Calculations on MnCo$_{2}$Zn$_{3}$ in No. 65 with PBEsol yield a volume of 12.0 Å³/atom.
With r2SCAN, we obtain for NiPtBi3 in P21/m (at 4 GPa) a volume of 22.3 Å³/atom.
Calculations on HfMoN$_{2}$ in No. 187 (at 8 GPa) with PBEsol yield a volume of 10.5 Å³/atom.
With HSE06, we obtain for MgCdPbHgSe$_{4}$ in No. 82 (at 1.5 GPa) a volume of 30.0 Å³/atom.
With MS2, we obtain for Ca$_{3}$Ag$_{3}$AsP$_{2}$ in No. 174 a volume of 20.3 Å³/atom.
With MACE-MPA-0 (machine-learned potential), we obtain for TaW$_{5}$Mo in No. 42 ((001) plane strained biaxially by -1.5%) a volume of 16.1 Å³/atom.
With rVV10, we obtain for C$_{4}$H$_{4}$O$_{2}$ in No. 2 (at 2 GPa) a volume of 8.8 Å³/atom. In the lab, C4H4O2 (P-1) at ambient pressure shows a volume of 10.54 Å³/atom (154 K, diffraction).
With PET-MAD-S 1.6 (machine-learned potential), we obtain for ordered Sb$_{2}$S$_{0.5}$Se$_{2.5}$ in No. 12 a volume of 28.8 Å³/atom.
Calculations on La3Ni2N6 in I4/mmm (at 1.5 GPa) with r2SCAN yield a volume of 13.2 Å³/atom.
Calculations on TiCo$_{3}$ in No. 166 with PBEsol yield a volume of 11.2 Å³/atom. Experiment gives TiCo3 (Pm-3m) a volume of 11.38 Å³/atom (diffraction).
With PET-OMAD-S (machine-learned potential), we obtain for MoZn in No. 139 ((100) plane strained biaxially by -1%) a volume of 14.4 Å³/atom.
Calculations on C$_{10}$H$_{12}$N$_{4}$O$_{5}$Se in No. 1 with r2SCAN+D3(BJ) yield a volume of 9.3 Å³/atom.
Calculations on BaPtZn3 in Pm-3m with HSE06 yield a volume of 23.8 Å³/atom.
Calculations on La$_{3}$Ag$_{3}$Sb$_{4}$ in No. 220 with PBEsol yield a volume of 25.6 Å³/atom.
Calculations on ordered Mg$_{0.25}$Cd$_{0.5}$Zn$_{0.25}$Te in No. 111 with HSE06 yield a volume of 33.2 Å³/atom.
With PBEsol, we obtain for CuTaF$_{6}$ in No. 132 a volume of 12.6 Å³/atom.
Calculations on Pt$_{2}$Pd$_{3}$Cu in No. 123 (+1.6% axial strain in the [100] direction) with EAM (force field) yield a volume of 14.3 Å³/atom.
With PBEsol, we obtain for Y$_{2}$Hg$_{2}$In in No. 127 ((100) plane strained biaxially by -4.5%) a volume of 23.9 Å³/atom.
Calculations on Sn$_{4}$Ge$_{2}$Se$_{3}$Te$_{3}$ in No. 10 ((001) plane strained biaxially by +0.5%) with r2SCAN yield a volume of 28.0 Å³/atom.
Calculations on Fe$_{5}$Sn in No. 65 with PBEsol yield a volume of 12.4 Å³/atom.
Calculations on ScIr$_{2}$In in No. 225 with SCAN yield a volume of 16.2 Å³/atom.
Calculations on CaSn$_{2}$S$_{3}$ in No. 164 with LDA yield a volume of 23.0 Å³/atom.
Calculations on ordered Ta$_{0.3}$Nb$_{0.7}$ in No. 12 ((010) plane strained biaxially by +0.5%) with PET-MAD-S 1.6 (machine-learned potential) yield a volume of 18.3 Å³/atom.
With r2SCAN, we obtain for ordered TiSi$_{0.5}$Ge$_{0.5}$ in No. 12 ((100) plane strained biaxially by -0.5%) a volume of 15.2 Å³/atom.
Calculations on Ba$_{3}$Lu$_{2}$Se$_{6}$ in No. 139 with vdW-DF-C09 yield a volume of 32.1 Å³/atom.
With LDA, we obtain for BaMgO$_{2}$ in No. 129 a volume of 14.5 Å³/atom.
Calculations on OsO$_{2}$F$_{4}$ in No. 169 ((0001) plane strained biaxially by +1.5%) with LDA yield a volume of 12.0 Å³/atom.
With LDA, we obtain for SiSn in P63mc a volume of 26.4 Å³/atom.
Calculations on Ti12FeCo3 in C2/m (-3% biaxial strain in the (001) plane) with r2SCAN yield a volume of 14.3 Å³/atom.
With PET-OMat-S (machine-learned potential), we obtain for Sc$_{4}$CoZnAlGa in No. 160 a volume of 18.2 Å³/atom.
Calculations on Ca4N2Se in Cmcm (at 15 GPa) with r2SCAN yield a volume of 16.9 Å³/atom.
Calculations on In$_{2}$AlN$_{3}$ in No. 8 with SevenNet-0 (machine-learned potential) yield a volume of 14.1 Å³/atom.